First-principles data

Task: estimate the DFT (PBEsol) result for AuBe5-type ZrNi₅.
Answer: energy of formation -0.34 eV/atom
As measured, ZrNi5 (F-43m) has a formation enthalpy of -209.9 kJ/mol (powder, calorimetry).

Q: What does AM05 give for MgAg₂SnSe₄ (I4̄2m, No. 121) (+1% (100) biaxial strain, out-of-plane dimension fixed)?
A: The energy relative to the unstrained cell is 1.630 meV/atom and the mean in-plane stress, positive in tension is 0.981 GPa.

Task: estimate the optB88-vdW result for K₂LiSb (R3m, No. 160).
Answer: elastic Debye temperature 188.4 K

Q: What does DFT (PBEsol) give for YSc₆AlN₈ (Cmmm, No. 65) (remark: without LO-TO splitting)?
A: The top optical phonon is 641 cm-1.

Task: estimate the DFT (r2SCAN) result for Sn₂AsTe (R3̄m, No. 166).
Answer: density of states within about 0.2 eV of the Fermi level 0.533 states/eV per atom

Task: estimate the hybrid DFT (HSE06) result for ordered In₀.₇₅Ga₀.₂₅As₀.₂₅P₀.₂₅Sb₀.₅ (Cm, No. 8).
Answer: computed band gap 0.18 eV

Task: estimate the hybrid DFT (HSE06) result for Al4Se5S (P1).
Answer: energy of formation -1.02 eV/atom

Task: estimate the DFT (PBEsol) result for SrGa₃Si (I4mm, No. 107) (in the SrAl₃Si lattice) (remark: doubtful).
Answer: density of states within about 0.2 eV of the Fermi level 0.327 states/eV per atom

Task: estimate the TPSS result for SnMo₃Se₂Te₆ (P3m1, No. 156) (remark: doubtful: it includes the strain energy of another functional's geometry).
Answer: energy of formation -0.24 eV/atom

Q: What does hybrid DFT (HSE06) give for ordered In₀.₅Al₀.₅P₀.₂₅As₀.₇₅ (R3m, No. 160) ([11̄00]–[112̄0] shear strain: +3.38%)?
A: The computed smallest direct gap is 1.370 eV, the energy relative to the unstrained cell is 3.661 meV/atom and the shear stress is 1.390 GPa.

Task: estimate the PET-OMat-S (machine-learned potential) result for Hf₈Fe₃Ni (P422, No. 89).
Answer: elastic constant C44 19.89 GPa, Poisson's ratio (Hill average) 0.406, longitudinal speed of sound in a polycrystal 3.566 km/s, transverse speed of sound in a polycrystal 1.422 km/s and elastic Debye temperature 182.4 K

Task: estimate the DFT (LDA) result for HfZr₄MoN₆ (P3m1, No. 156).
Answer: volume 11.2 Å³/atom

Task: estimate the mBEEF result for MgLa (P4/nmm, No. 129).
Answer: energy of formation -0.03 eV/atom
Experimentally, MgLa (β-brass type, Pm-3m) has a formation enthalpy of -24.3 kJ/mol (292 K).

Task: estimate the HSE03 result for LaScN2 (R3m).
Answer: computed band gap 0.41 eV

Task: estimate the DFT (PBEsol) result for zinc-blende BeS.
Answer: volume 14.2 Å³/atom

Q: What does HSEsol give for Ti₂GaGe₃ (Amm2, No. 38)?
A: The computed band gap is 0.00 eV.

Q: What does DFT (LDA) give for Ti₅Ta (P6̄2m, No. 189)?
A: The computed band gap is 0.00 eV.

Q: What does hybrid DFT (HSE06) give for Y₄Au₃Cd (P4/mmm, No. 123) (in the Y₄Au₃Zn lattice)?
A: The lowest optical phonon at the zone centre (negative if imaginary) is 43.64 cm⁻¹.

Q: What does DFT (PBEsol) give for Ca₂ZnO₃ (P3̄m1, No. 164)?
A: The energy of formation is -2.45 eV/atom.

Q: What does DFT (r2SCAN) give for ordered Na₂CuP₀.₅Sb₀.₅ (Amm2, No. 38)?
A: The hole mass (harmonic mean over directions) is 0.568 m_e.

Q: What does r2SCAN+D3(BJ) give for Zr₃S₂Se₄ (P3̄m1, No. 164) (biaxially strained by -2% in the (0001) plane)?
A: The lattice constant a is 3.674 Å, the lattice constant c is 18.34 Å, the density is 5.063 g/cm³, the mean distance to the nearest neighbour is 2.632 Å, the shortest distance from S to its first shell of neighbours is 2.563 Å and the longest distance from S to its first shell of neighbours is 2.563 Å.

Q: What does DFT (PBEsol) give for CoMo₃ (Immm, No. 71) (+1% [001] uniaxial strain, lateral dimensions fixed)?
A: The density of states within about 0.2 eV of the Fermi level is 1.069 states/eV per atom, the mean Fermi velocity is 3.452 10⁵ m/s, the spin polarisation near the Fermi level is -21.74 %, the largest spin moment on one atom is 1.143 μB, the energy relative to the unstrained cell is 1.507 meV/atom and the uniaxial stress, positive in tension is 3.413 GPa.

Task: estimate the rMS-RPBEl result for Sc₆Bi₂SbS₃ (C2/m, No. 12) (uniaxial [010] strain of +1.6%).
Answer: computed band gap 0.00 eV

Q: What does DD-RSH-CAM give for ordered BaZr₀.₅Ti₀.₅N₂ (P4mm, No. 99)?
A: The computed smallest direct gap is 2.392 eV.